Lattice constant a: theory against experiment

Cs2ThCl6 (P-3m1). Measurements give 7.614 Å (diffraction) and 7.59 Å (K2GeF6 type). Calculations give 7.649 Å with r²SCAN.

B2 PdAl (Pm-3m). In the lab it is 3.046 Å (CsCl type (B2), high-temperature form, X-ray diffraction) and 3.05 Å (CsCl type). Calculations give 3.076 Å with GGA-PBE, 3.016 Å with DFT-LDA, 3.052 Å with HSE, 3.052 Å with PBE0 and 3.043 Å with GGA-PBEsol.

NaAg3S2 (Fd-3m). Experiment gives 12.36 Å (polycrystal, 300 K, powder X-ray diffraction) and 12.358 Å (diffraction). Calculations give 12.03 Å with DFT-LDA, 12.51 Å with HSE and 12.41 Å with r²SCAN.

Cs2LiGdCl6 (Fm-3m). Experiment gives 10.534 Å (elpasolite (cubic K2NaAlF6 type), powder X-ray diffraction). Calculations give 10.68 Å with PBE+U.